{"formula": "tetragonal UNi2Si2", "sg": "P4/nmm, #129", "xc": "r2SCAN", "remark": "not the ground state; doubtful", "volume per atom [Å³ per atom]": 14.8, "experiment": "UNi2Si2 (I4/mmm): volume 15.01 Å³/atom (diffraction)"}